PBE run on HfSi5N8 (Pm) finished: cell volume per atom = 11.6 Å³/atom
rev-vdW-DF2 run on MoWSTe3 (P3m1) finished: cell volume per atom = 23.3 Å³/atom
LAK run on AlFeLa2O6 (Fm-3m) (remark: doubtful: it includes the strain energy of another functional's geometry) finished: enthalpy of formation = -3.25 eV atom⁻¹
rSCAN run on ZnMg7Ca4 (Amm2) finished: mean density of states in a window of roughly ±0.4 eV centred on EF = 0.600 states/eV per atom
PBEsol run on HfSi5Ge5C (Cm) finished: volumetric mass density = 4.754 g/cm3, mean nearest-neighbour distance = 2.249 Å, unit-cell edge length a = 12.57 Å, unit cell dimension b = 3.889 Å, lattice constant c = 10.91 Å, conventional-cell β = 114.7 degrees
PW91 run on Cd2Zr (Fd-3m), with the lattice vectors of ZrZn2 finished: mean density of states in a window of roughly ±0.2 eV centred on EF = 1.230 states/eV per atom
r2SCAN run on NbBiPb2O6 (Amm2) finished: unit-cell edge length a = 8.037 Å, unit cell dimension b = 6.402 Å, lattice constant c = 6.606 Å, volumetric mass density = 7.937 g/cm3, mean nearest-neighbour distance = 2.064 Å, min. Nb–1NN distance = 1.824 Å
PW91 run on SnNi4Lu (F-43m), (001) biaxial strain, ε∥ = +1.5%, ε⊥ = 0 finished: mean density of states in a window of roughly ±0.2 eV centred on EF = 0.915 states/eV per atom
PBE run on vanadium(III) nitride (P63/mmc) finished: mean density of states in a window of roughly ±0.2 eV centred on EF = 0.387 states/eV per atom, average Fermi velocity = 2.725 10⁵ m/s
PBEsol run on NbZrHfN3 (I4mm), +0.8% (001) biaxial strain finished: unit-cell edge length a = 3.189 Å, lattice constant c = 13.42 Å, volumetric mass density = 9.843 g/cm3, mean nearest-neighbour distance = 2.203 Å, min. N–1NN distance = 2.143 Å, maximum first-shell N–neighbour separation r_max = 2.329 Å
rev-vdW-DF2 run on indium monoiodide (Cmcm) finished: volumetric mass density = 5.420 g/cm3, mean nearest-neighbour distance = 3.253 Å, unit-cell edge length a = 4.787 Å, unit cell dimension b = 12.79 Å, lattice constant c = 4.838 Å, ⟨dNN⟩ (In site, 9-fold coordination) = 3.559 Å; vs experimental value: density = 5.32 g/cm³ (orthorhombic, 298 K), a = 4.75, b = 12.76, c = 4.91 Å (diffraction, on the paper's own axes)
PET-MAD-S 1.6 (machine-learned potential) run on Sc3AlN4 (I4/mmm), +1% biaxial strain in the (001) plane finished: lowest zone-centre optic mode frequency (negative when imaginary) = -106.6 cm⁻¹
EAM (force field) run on NiPt (R-3m) finished: cell volume per atom = 12.7 Å³/atom
HSE03 run on cubic boron monoarsenide finished: calculated bandgap energy = 1.67 eV; vs experimental value: band gap = 1.8 eV (approximate value)
r2SCAN run on lanthanum stannate (Fd-3m), with the lattice vectors of La2Pt2O7 finished: calculated minimum direct band gap = 4.078 eV; vs experimental value: unstrained La2Sn2O7 (pyrochlore, Fd-3m): band gap = 4.3 eV
PBE+D3(BJ) run on CrVS4 (P2/m), -3% biaxial strain in the (001) plane finished: largest local magnetic moment (spin contribution) = 1.517 μB, average in-plane stress (tensile positive) = -4.966 GPa
PBE run on PbSnS2 (R-3m), on the lattice of PbZnS2 finished: mean nearest-neighbour distance = 2.754 Å, ⟨dNN⟩ (Sn site, 6-fold coordination) = 2.732 Å
rVV10 run on SnGeSe2 (Pmc21) finished: calculated minimum direct band gap = 0.909 eV
MACE-MPA-0 (machine-learned potential) run on ScAgO3 (Pm-3m) finished: modulus of rigidity (Hill average) = 29.03 GPa, E_Hill = 81.45 GPa, C11 = 244.8 GPa, C12 = 87.07 GPa, C44 = 12.59 GPa, Poisson's ratio (Hill) = 0.403
PBEsol run on Ni2Co2As3P (Pmm2), at 15 GPa finished: cell volume per atom = 12.2 Å³/atom
PBEsol run on SnCsClI2 (Pmmm), +1% (001) biaxial strain finished: cell volume per atom = 41.1 Å³/atom
PBE run on GdCuSn (P63mc), +2% uniaxial strain along [1-100] finished: average Poisson strain = -0.585 %
GFN1-xTB (tight binding) run on Ti5NbO12 (C2/m), (001) biaxial strain, ε∥ = -2.4%, ε⊥ = 0 finished: calculated bandgap energy = 0.00 eV
GW (G₀W₀@LDA) run on rock-salt SrSe (Fm-3m) finished: calculated bandgap energy = 3.43 eV; vs experimental value: band gap = 3.81 eV (NaCl structure, 2 K, indirect, X-Gamma)